Simulation summary

With r2SCAN, we obtain for GaSc2AlN4 [Pmmm] a mean atomic volume of 10 Å³/atom. With r²SCAN+D4, we obtain for rock salt ZnO a mean atomic volume of 10 Å³/atom. In experiments on ZnO (P63mc), the volume is 11.90 Å³/atom (293 K, diffraction). Calculations on BeAg2IBr3 [Cm] with PET-OMAD-S (machine-learned potential) yield a mean atomic volume of 30 Å³/atom. With LDA, we obtain for Sn2P2Te5 [P-3m1] a mean atomic volume of 27 Å³/atom.